First-principles data

CsCmS2 [R-3m, No. 166] by r2SCAN+rVV10 -> in-plane (ab) hole effective mass 0.76 mₑ, mh* along c 15 mₑ
ScTlSe2 [P6_3/mmc, No. 194] by r2SCAN+rVV10 -> in-plane (ab) hole effective mass 0.54 mₑ, mh* along c 0.14 mₑ
C11H11Cl2N3O3 [P-1, No. 2] by r2SCAN+rVV10 -> hole effective mass at 5 degrees from the crystallographic a direction 1.1 mₑ, effective hole mass along a direction 2 degrees from the crystallographic b axis 12 mₑ
MoK6P4 [P6_3mc, No. 186] by r2SCAN+rVV10 -> in-plane (ab) hole effective mass 3.2 mₑ, mh* along c 8.6 mₑ
CdTiP2O8 [C2/m, No. 12] by r²SCAN -> hole effective mass along the b axis 1.3 mₑ, hole effective mass at 17° from [101] 2.9 mₑ, hole effective mass at 8° from [10−1] 6.8 mₑ
LiCdPuO5 [C2/c] by r²SCAN -> hole effective mass along the b axis 2.1 mₑ, effective mass of holes at 4° to the c-axis 4.1 mₑ, effective hole mass along a direction tilted 4° from the normal to the b–c plane 21 mₑ
RbNaLiP [R3m] by r2SCAN+rVV10 -> in-plane (ab) hole effective mass 0.83 mₑ, mh* along c 27 mₑ
P (phosphorus) [P-3m1, No. 164] by r2SCAN+rVV10 -> in-plane (ab) hole effective mass 4.2 mₑ, mh* along c 0.20 mₑ [experimental value: P (black phosphorus, Cmce): hole mass = 0.222 m_e (single crystal, cyclotron mass, field perpendicular to ac plane, 1.3-3.2 meV, cyclotron resonance), hole mass = 0.076 m_e (single crystal, along c, far-infrared cyclotron resonance)]
C12H14Cl2N2O8 [P-1, No. 2] by r2SCAN+rVV10 -> hole effective mass at 6° from the normal to the ac plane 21 mₑ
C8H8Br2 [P2_1/c, No. 14] by r2SCAN+rVV10 -> effective hole mass along a direction tilted 11° from the normal to the a–b plane 2.8 mₑ, hole effective mass at 11 degrees from the crystallographic a direction 11 mₑ, hole effective mass along the b axis 13 mₑ
TcPb2Br8 [C2/m, No. 12] by r2SCAN+rVV10 -> effective hole mass along a direction tilted 2° from the normal to the a–b plane 0.93 mₑ, hole effective mass at 2 degrees from the crystallographic a direction 11 mₑ, hole effective mass along the b axis 13 mₑ
C12H6CdF2N2O4 [C2/c, No. 15] by r2SCAN+rVV10 -> effective mass of holes in the a direction 1.7 mₑ, hole effective mass along the b axis 5.7 mₑ, effective mass of holes along c* 13 mₑ
FeOF [Pmc21] by r2SCAN+U -> effective mass of holes in the a direction 1.9 mₑ, hole effective mass along the b axis 2.5 mₑ, mh* along c 3.0 mₑ
Pu2LiCs3Se6 [C2/m, No. 12] by r2SCAN+rVV10 -> hole effective mass along the b axis 4.8 mₑ, effective mass of holes in the a direction 6.1 mₑ, effective mass of holes along c* 32 mₑ
Bi4As2S3 [P-3m1] by r2SCAN+rVV10 -> in-plane (ab) hole effective mass 0.29 mₑ, mh* along c 3.5 mₑ
VMnMgO4 [C222_1, No. 20] by r2SCAN+U -> mh* along c 34 mₑ, hole effective mass along the b axis 38 mₑ